Calculated properties

At the B3LYP level, monoclinic Sn2K2S5 in C2/c, no. 15 (geometry from r2SCAN plus rVV10 nonlocal correlation) shows a theoretical least direct gap of 2.89 eV.
At the DD-r2SCANH with spin-orbit coupling level, zinc-blende BeTe (using the r²SCAN-relaxed structure) shows a theoretical least direct gap of 4.47 eV. Measurements on BeTe (F-43m) find a smallest direct gap of 4.1 eV (zinc blende, 300 K, optical reflection).
At the r2SCAN+D3 level, CsLiSO4 in Pnma shows a theoretical least direct gap of 6.22 eV.
According to GGA-PBEsol, MnI2 in P-3m1 has a theoretical least direct gap of 1.42 eV. In the lab, MnI2 (P-3m1) shows a band gap of 4.4 eV (film, 1 layer, scanning tunnelling microscopy and spectroscopy).
At the B3LYP level, BaB6 in Pm-3m shows a theoretical least direct gap of 1.03 eV.
At the r2SCAN+rVV10 level, Li2WO3(TeO3) in P21/c shows a theoretical least direct gap of 3.99 eV.
According to CAM-B3LYP, CdTe (geometry from r2SCAN plus rVV10 nonlocal correlation) has a theoretical least direct gap of 3.84 eV. When it is measured, the band gap is 1.45 eV (298 K).
At the G0W0@r2SCAN level, triclinic Na2Be4B4O11 in P1, no. 1 (using the r²SCAN-relaxed structure) shows a theoretical least direct gap of 8.56 eV.
At the B3LYP level, orthorhombic Sn2BaS5 in Pccn, no. 56 (geometry from r2SCAN plus rVV10 nonlocal correlation) shows a theoretical least direct gap of 2.86 eV.
According to GGA-PBE, B1 LiCl has a theoretical least direct gap of 6.24 eV. As measured, it has a band gap of 9.4 eV (NaCl structure).
At the HSEsol level, rhombohedral V2O3 shows a theoretical least direct gap of 1.94 eV. Measurements on V2O3 (monoclinic, C2/c) find an optical gap of 0.66 eV (low-temperature insulating phase).
At the revTPSS level, K3CdB5O10 in P21/c (remark: it relaxed far from the starting structure) shows a theoretical least direct gap of 4.10 eV.
At the B3LYP level, hexagonal Bi2Ge3O9 in P6_3/m, no. 176 shows a theoretical least direct gap of 4.98 eV.
According to r2SCANh, zinc-blende GaP in F-43m (on the r2SCAN structure) has a theoretical least direct gap of 2.90 eV. In experiments on it, the smallest direct gap is 2.89 eV (zincblende, 0 K).
At the DFT-LDA level, SmAlO3 in Pnma (remark: 4f levels left out) shows a theoretical least direct gap of 4.62 eV.
At the r2SCANh level, CaTiSiO5 in C2/c shows a theoretical least direct gap of 4.51 eV.